[rev-vdW-DF2] Tl2O (P-4m2): calculated least direct gap = 0.75 eV
[hybrid DFT (HSE06)] 8H-SiC (P63mc): calculated least direct gap = 3.85 eV [experiment: SiC (cubic, F-43m): smallest direct gap 6.0 eV (300 K)]
[hybrid DFT (HSE06)] SrMgGe (Pnma): calculated least direct gap = 0.40 eV, density = 3.95 g/cm³, energy above competing phases = 9 meV/atom
[r2SCANh] cubic KNaTa2O6 (Fm-3m): calculated least direct gap = 3.52 eV, calculated band gap with spin-orbit coupling = 3.38 eV, density = 6.96 g/cm³, energy above competing phases = 14 meV/atom
[hybrid DFT (HSE06)] cubic CsZnBr3 (Pm-3m): calculated least direct gap = 1.73 eV
[r2SCAN+rVV10] tetragonal K2Co(CO3)2 (I-42d): calculated least direct gap = 2.15 eV
[hybrid DFT (HSE06)] orthorhombic Sr3Hf2O7 (Cmc2_1): calculated least direct gap = 5.86 eV, calculated band gap with spin-orbit coupling = 5.78 eV, density = 6.95 g/cm³, energy above competing phases = 4 meV/atom
[DFT (r2SCAN)] Li3CaMnN3 (R-3): calculated least direct gap = 1.53 eV [experiment: band gap 1.19 eV (powder, diffuse reflectance)]
[hybrid DFT (HSE06)] monoclinic Zn3Ga2Te6 (C2): calculated least direct gap = 1.55 eV [experiment: Zn3Ga2Te6 (alloy, F-43m): band gap 1.53 eV (300 K, handbook value)]
[hybrid DFT (HSE06)] orthorhombic LaYAl2O6 (Imm2): calculated least direct gap = 5.76 eV, density = 5.98 g/cm³, energy above competing phases = 33 meV/atom
[hybrid DFT (HSE06)] trigonal CsTlTa2S6 (P3m1): calculated least direct gap = 0.88 eV
[hybrid DFT (HSE06)] tetragonal Cs2OsO4Cl2 (P-4m2): calculated least direct gap = 2.43 eV
[hybrid DFT (HSE06)] Ag3SbO4 (P2/c): calculated least direct gap = 1.28 eV, density = 7.52 g/cm³, energy above competing phases = 27 meV/atom
[hybrid DFT (HSE06)] orthorhombic K3AuO2 (Ibam): calculated least direct gap = 3.62 eV
[DFT (r2SCAN)] tetragonal ZnCr5S8 (I-4m2): calculated least direct gap = 0.49 eV
[hybrid DFT (HSE06)] alpha-cristobalite germanium oxide (P4_12_12): calculated least direct gap = 5.50 eV, density = 3.71 g/cm³, energy above competing phases = 15 meV/atom [experiment: GeO2 (rutile, P42/mnm): band gap 4.68 eV; GeO2 (α): density 6.239 g/cm³]